Calculated properties

Within r2SCAN, CsSbTeO$_{6}$ (Imma) is found to have a bulk modulus of 131 GPa. Within r2SCAN, YMg$_{4}$Pd (Cmcm) is found to have a bulk modulus of 50 GPa. Within r2SCAN, KPt$_{2}$ (Fd$\bar{3}$m) is found to have a bulk modulus of 117 GPa. Within r2SCAN, ordered V$_{5}$Ge$_{1.5}$Si$_{1.5}$ (Fmm2) is found to have a bulk modulus of 155 GPa. Within r2SCAN, Ba9Nb2O(CN2)N8 (P-1) is found to have a bulk modulus of 60 GPa. Cu$_{2}$CoO$_{4}$ (Fd$\bar{3}$m) was studied in r2SCAN+U, where its bulk modulus equals 185 GPa. Within r2SCAN, Cs$_{3}$BAsP (Cc) is found to have a bulk modulus of 15 GPa. Within r2SCAN, TlBa2TaO6 (Fm-3m) is found to have a bulk modulus of 146 GPa. Within r2SCAN, PtAg (P-6m2) is found to have a bulk modulus of 181 GPa. Within r2SCAN+rVV10, Ag$_{2}$ZrTe$_{3}$ (C2/m) is found to have a bulk modulus of 41 GPa. HgInAsSe (R3m) was studied in r2SCAN+rVV10, where its bulk modulus equals 56 GPa. Within PBEsol, SrLaTe2 (R-3m) is found to have a bulk modulus of 47 GPa. Sr$_{2}$Ir$_{2}$Sn (Immm) was studied in r2SCAN+rVV10, where its bulk modulus equals 85 GPa. Within r2SCAN+rVV10, Y$_{5}$BiTe$_{4}$ (Immm) is found to have a bulk modulus of 67 GPa. GaVSe2O8 (P21/c) was studied in r2SCAN+U+rVV10, where its bulk modulus equals 45 GPa. Within r2SCAN, ScMgMo (P4/nmm) is found to have a bulk modulus of 74 GPa. Within PBEsol, Sr$_{2}$Cu$_{2}$In (Immm) is found to have a bulk modulus of 43 GPa. Sc$_{2}$S$_{3}$ (discandium trisulfide) (R$\bar{3}$) was studied in r2SCAN+rVV10, where its bulk modulus equals 81 GPa. In the lab, RbReO4 (I41/a) shows a bulk modulus of 19.5 GPa (synchrotron powder XRD in a diamond-anvil cell). scheelite-type rubidium perrhenate was studied in r2SCAN, where its bulk modulus equals 22 GPa. Ca$_{2}$Pd$_{4}$In$_{3}$ (Cmce) was studied in r2SCAN, where its bulk modulus equals 89 GPa. Ga$_{2}$AsSe (P4/mmm) was studied in r2SCAN, where its bulk modulus equals 77 GPa. ordered W$_{0.875}$Mo$_{0.125}$Se$_{2}$ (P$\bar{6}$m2) was studied in r2SCAN+rVV10, where its bulk modulus equals 52 GPa. YbBr$_{2}$ (ytterbium dibromide) (Pbcn) was studied in r2SCAN, where its bulk modulus equals 28 GPa. Within r2SCAN, La$_{4}$Zn$_{2}$O (I4/mmm) is found to have a bulk modulus of 58 GPa. Within r2SCAN, NaScS$_{2}$ (R$\bar{3}$m) is found to have a bulk modulus of 57 GPa. Sr$_{4}$MnTi$_{3}$O$_{12}$ (Im$\bar{3}$m) was studied in r2SCAN+U, where its bulk modulus equals 189 GPa. Rb2Hg3Sn2S8 (P21/c) was studied in r2SCAN+rVV10, where its bulk modulus equals 20 GPa. BiScS$_{3}$ (P2$_{1}$/m) was studied in r2SCAN+D4, where its bulk modulus equals 35 GPa. Ca$_{2}$Cu$_{15}$Zn$_{2}$ (R$\bar{3}$m) was studied in r2SCAN, where its bulk modulus equals 113 GPa. Within r2SCAN+rVV10, Rb$_{2}$HgAsI$_{6}$ (Fm$\bar{3}$m) is found to have a bulk modulus of 23 GPa. Within r2SCAN, ZrMoP (P-62m) is found to have a bulk modulus of 206 GPa. Within r2SCAN+rVV10, AuCl2 (P-1) is found to have a bulk modulus of 19 GPa.